First-principles data

With r2SCAN, we obtain for the (11-20) surface of TlIn (R-3m) (8.7 Å film) (remark: doubtful: it includes the strain energy of another functional's geometry) a surface energy σ of 0.34 J/m^2. With PBEsol, we obtain for P replacing C in HfZr3CN3 (#156) (1 out of 4) a substitution energy E_sub of 0.92 eV. With PBEsol, we obtain for the (001) fcc Li surface (15.1 Å slab) an electron work function of 3.18 eV. In experiments on Li (Im-3m), the work function is 3 eV. With PET-MAD-S 1.6 (machine-learned potential), we obtain for the (010) ordered Hf0.5Zr0.5O2 surface (#11) (3.6 Å slab) a surface energy σ of 1.10 J/m^2. Calculations on Hf3As2S3 (P-62m) with PBE yield a length of lattice vector a of 7.173 Å and a cell parameter along the c axis of 3.695 Å. With PET-MAD-S 1.6 (machine-learned potential), we obtain for GaAlSbAs (I212121) a ΔEf of -0.37 eV atom⁻¹. Calculations on Ti2NbVGe8 (#21) with SevenNet-l3i5 (machine-learned potential) yield a volume per atom of 15.9 Å³/atom. With PBEsol, we obtain for Mo substituting for Ta in Ta3CN2 (R32) (1 in 12) a density of electronic states g(E) within roughly 0.4 eV on either side of the Fermi level of 0.381 states/eV per atom. Calculations on In replacing Ta (site 2 of 4) in TaSiC2 (#156) (dopant: In, 8.33%) with PBEsol yield a density of electronic states g(E) within roughly 0.4 eV on either side of the Fermi level of 0.236 states/eV per atom. Calculations on Co replacing Ni in CrB-type NiB (1 out of 12) with PBE yield a density of electronic states g(E) within roughly 0.4 eV on either side of the Fermi level of 0.320 states/eV per atom. Calculations on ordered Si0.5Ge0.5C (#115) with r2SCAN+D3(BJ) yield a volume per atom of 11.1 Å³/atom. With PBE, we obtain for a neutral Si antisite on the Te site in a sheet of SiTe2 (supercell size: 36 atoms) (remark: doubtful) a density of electronic states g(E) within roughly 0.4 eV on either side of the Fermi level of 0.400 states/eV per atom. Calculations on Sn replacing Ge in antifluorite Mg2Ge (1 out of 16) with PBE yield a computed largest spacing between adjacent energy levels near the Fermi level of 0.357 eV and a computed HOMO-LUMO energy gap ΔEHL of 0.357 eV. Experiment gives undoped Mg2Ge (Fm-3m) a band gap of 0.54 eV (polycrystal). With revPBE, we obtain for a sheet of WMoTe4 (Cm) (2 layers) (remark: doubtful) an electron affinity (EA) of 3.58 eV. With PBEsol, we obtain for a neutral Nb vacancy in a sheet of NbSe2 (36-atom cell) a density of electronic states g(E) within roughly 0.4 eV on either side of the Fermi level of 0.486 states/eV per atom. Calculations on SnSi4Ge2C3 (#44) with LDA yield a density of electronic states g(E) within roughly 0.4 eV on either side of the Fermi level of 0.078 states/eV per atom. With HSE06@PBE, we obtain for the (10-10) wurtzite ZnO surface (#186) (11.2 Å slab) an ionization potential (IP) of 7.34 eV. In experiments on the (10-10) surface of ZnO (P63mc), the ionisation energy is 8 eV ((10-10) face). With r2SCAN, we obtain for the (111) fluorite CaF2 surface (15.7 Å slab) an electron affinity (EA) of 0.87 eV. With HSE06, we obtain for ordered Cd0.5Hg0.5Se0.5Te0.5 (#160) a computed band gap of 0.17 eV. Calculations on a sheet of InGaSe2 (Pmn21) (2 layers) with PBE+D3(BJ) yield an ionization potential (IP) of 5.55 eV. Calculations on Sb substituting for W in WVS4 (P-6m2) (1 in 4) with PBE+D3(BJ) yield a length of lattice vector a of 3.229 Å, a cell parameter along the c axis of 11.72 Å, an average of the 6 shortest interatomic distances from the doping site of 2.544 Å and a change in cell volume per atom of 4.188 %. With LAK, we obtain for B replacing C (site 7 of 7) in Si8C7Ge (#6) (dopant: B, 14.3%) (remark: doubtful) a density of electronic states g(E) within roughly 0.4 eV on either side of the Fermi level of 0.038 states/eV per atom. With B3LYP, we obtain for HfTi2VO8 (#8) a total magnetic moment per atom of 0.08 Bohr magnetons per atom. With PBEsol, we obtain for the (100) Ti8CN3 surface (#65) (3.5 Å slab) a surface energy σ of 2.57 J/m^2.